DFT results

[r²SCAN] fluorite-type Al2Cu, -1% biaxial strain in the (001) plane: volume = 15.5 Å³ per atom [measured: unstrained Al2Cu (I4/mcm): volume = 14.96 Å³/atom (diffraction)]
[rev-vdW-DF2] Pb4S2SeTe [Pm]: heat of formation = -0.53 eV/atom
[LDA] O6 Pb1 Sr2 Ti1 [P4/mmm]: heat of formation = -2.86 eV/atom
[GGA-PBEsol] B1 Ga1 P1 Sb1 [P3m1]: orientationally averaged effective hole mass (harmonic average) = 0.241 m_e
[LDA] CsCl-type CoSi [Pm-3m]: magnetic moment = 0.14 μB per atom
[rVV10] orthorhombic PdS2 [Pbca]: density of states N(E) averaged over approximately E_F ± 0.4 eV = 0.167 states/eV per atom
[PET-OMat-S (machine-learned potential)] Hg1 Pb1 S2 [P-4m2]: heat of formation = -0.22 eV/atom
[GGA-PBEsol] rhombohedral Al4C3 [R-3m], +1.5% biaxial strain in the (0001) plane: orientationally averaged effective hole mass (harmonic average) = 0.687 m_e